Calculated properties

According to DFT-r2SCAN, the (103) surface plane of tetragonal Y2BC2 (I4/mmm) has an electron work function of 3.53 eV.

According to r²SCAN+rVV10, Ac2Cu (C2/m) has a bulk modulus B of 34 GPa.

At the DFT-HSE06 level, NaSb (P21/c) shows an atomic volume of 29.8 Å3/atom. Experimentally, it has a volume of 29.80 Å³/atom (diffraction).

According to r²SCAN+DMFT at 600 K with a fixed double counting, hexagonal MnNiGe has a relative resistivity variation (assumed scattering rate 1/τ → 0.1/τ) of 0.00 %, a DMFT power factor in the paramagnetic state at 600 K of 0.1 μW/(cm K²) and an electronic thermal conductivity κe in the paramagnetic state at 600 K from DMFT of 7.6 W m-1 K-1.